Within rev-vdW-DF2, a neutral Te vacancy defect (site 1 of 3) in Sb2SSeTe [P1] (30 atoms per supercell) is found to have a theoretical widest band gap in the vicinity of the Fermi level of 0.202 eV and a theoretical energy separation between the highest filled and lowest empty states of 0.202 eV.

Within hybrid DFT (HSE06), a Pd atom occupying a Mo lattice site in scheelite-type calcium molybdate (1 in every 4 substituted) (remark: doubtful) is found to have a theoretical widest band gap in the vicinity of the Fermi level of 2.247 eV. When undoped CaMoO4 (I41/a) is measured, the band gap is 3.87 eV (powder, optical band gap).